DFT results

## TaC (P3m1), at 4 GPa
PBEsol results
cell volume per atom: 13.5 A^3/atom
lab value: TaC (Fm-3m) at ambient pressure: volume = 11.04 Å³/atom (diffraction)

## TaNaO3 (R-3)
PBE results
calculated smallest direct gap: 4.676 eV
lab value: TaNaO3 (perovskite, Pnma): band gap = 4.0 eV (powder, solid-state synthesis at 850 °C)

## Si2NbTa2C5 (Imm2)
PBE results
DOS near E_F (about ±0.2 eV): 0.202 states/eV per atom

## Ti3CN2 (Immm), +2.4% biaxial strain in the (010) plane
MACE-MPA-0 (machine-learned potential) results
cell volume per atom: 10.0 A^3/atom

## BiScY2O6 (R3)
SevenNet-0 (machine-learned potential) results
G_H: 47.70 GPa
VRH-averaged elastic modulus E: 128.0 GPa
elastic modulus C11: 226.1 GPa
elastic modulus C12: 130.6 GPa
elastic modulus C13: 98.92 GPa
elastic modulus C33: 149.0 GPa

## Al8CuNi6Pt (Pmmm), -1.5% strain applied along the [001] axis
PET-OMat-S (machine-learned potential) results
cell volume per atom: 12.5 A^3/atom

## Cd3S2Te (I-4m2)
WC results
ΔE_f: -0.51 eV per atom

## Ni9FeMn2 (Cmmm), (001) biaxial strain, ε = -2%
PBEsol results
DOS near E_F (about ±0.4 eV): 0.866 states/eV per atom
spin polarization ratio near the Fermi energy: -7.72 %
maximum spin magnetic moment on a single atom: 3.035 μ_B
energy difference ΔE with respect to the unstrained lattice: 8.901 meV atom⁻¹
mean in-plane stress (negative in compression): -6.518 GPa

## wurtzite AlSb (P6_3mc), at p = 0.5 GPa
PBE results
cell parameter a: 4.373 Å
unit-cell parameter c: 7.199 Å
calculated density: 4.144 g cm⁻³
average nearest-neighbor distance: 2.682 Å
shortest distance between aluminum and a neighbouring atom: 2.682 Å
lab value: AlSb (sphalerite, F-43m) at ambient pressure: density = 4.218 g/cm³

## AlLuSc2O6 (R3)
MACE-MPA-0 (machine-learned potential) results
remark: without LO-TO splitting
ω_max(Γ): 634 1/cm

## IrNi3Si2 (P-3m1)
SevenNet-0 (machine-learned potential) results
ΔE_f: -0.54 eV per atom

## ZnBeSTe (Cm), (001) biaxial strain, ε = +1.6%
HSE06@PBE results
calculated E_g: 2.64 eV

## ordered WS1.75Se0.25 (P3m1), (0001) biaxial strain, ε = +0.8%
LDA results
calculated E_g: 0.72 eV

## Ga5PAs3Sb (R3m), cell parameters taken from In5PAs3Sb
PBEsol results
lowest optical phonon frequency at Γ (imaginary shown as negative): 38.30 1/cm

## Co3Mo (P-6m2)
r2SCAN results
magnetization M: 1.20 μ_B/atom

## K2Br3 (R-3c), at p = 4 GPa
CHGNet 0.3.0 (machine-learned potential) results
cell volume per atom: 30.1 A^3/atom

## ordered AlSe0.25S0.75 (Pm)
GW (G₀W₀@PBE) results
calculated E_g: 2.78 eV

## Mo3Si3C5 (Cm)
PBEsol results
calculated density: 6.410 g cm⁻³
average nearest-neighbor distance: 1.915 Å
cell parameter a: 4.765 Å
b-axis length: 9.475 Å
unit-cell parameter c: 5.336 Å
β (conventional cell): 111.7 deg

## D03 AlCu3, at p = 12 GPa
PBEsol results
cell parameter a: 5.638 Å
calculated density: 8.067 g cm⁻³
average nearest-neighbor distance: 2.441 Å
mean Cu-site bond distance (CN = 8): 2.441 Å
lab value: AlCu3 (DO_3, Fm-3m) at ambient pressure: a = 5.84 Å

## 1T-PtSe2, under biaxial strain of +1.5% in the (0001) plane, other dimensions fixed
r2SCAN results
DOS near E_F (about ±0.2 eV): 0.198 states/eV per atom
average Fermi velocity: 4.545 10⁵ m/s

## Ga3InSe3S (P3m1)
r2SCAN+rVV10 results
CBM effective mass: 0.15 m_0

## Zn2HgSeTe2 (P3m1), under biaxial strain of -3.6% in the (0001) plane, other dimensions fixed
PBEsol results
average nearest-neighbor distance: 2.521 Å
minimum distance from Te to its nearest neighbors: 2.560 Å
d_max from Te to its first coordination shell: 2.725 Å

## TaAlO4 (P-4m2)
LDA (VWN) results
remark: doubtful
hole effective mass m_h* harmonically averaged over directions: 1.020 m_0

## FeNa4O3 (Cc), AFM, alternating (001) planes
WC results
magnetization M: 0.00 μ_B/atom

## FeMnY2O6 (P-6m2), at p = 16 GPa
r2SCAN results
remark: not the ground state
DOS near E_F (about ±0.2 eV): 0.187 states/eV per atom
spin polarization ratio near the Fermi energy: 36.61 %
maximum spin magnetic moment on a single atom: 3.537 μ_B

## MoTaC2 (P-3m1)
PBEsol results
bulk modulus K: 335 GPa

## FeO (I-4m2)
revPBE results
magnetization M: 0.00 μ_B/atom

## TiPbSr2O6 (P4/mmm)
MACE-MPA-0 (machine-learned potential) results
ΔE_f: -2.49 eV per atom

## NiPtSi2 (Pmc2_1), (001) biaxial strain, ε = -2.25%
PBE results
cell parameter a: 3.397 Å
b-axis length: 5.729 Å
unit-cell parameter c: 5.527 Å
calculated density: 9.570 g cm⁻³
average nearest-neighbor distance: 2.316 Å
minimum distance from Si to its nearest neighbors: 2.286 Å

## FeCrO3 (R32)
r2SCAN results
remark: doubtful: it includes the strain energy of another functional's geometry
ΔE_f: -2.05 eV per atom

## Ba2ZrSnO6 (Fm-3m)
rSCAN results
ΔE_f: -3.11 eV per atom

## Ga4GeS8 (C2/m), cell parameters taken from Ga4GeSe8
PBE+D3(BJ) results
average nearest-neighbor distance: 2.337 Å
first-shell ⟨d⟩ at the S site: 2.452 Å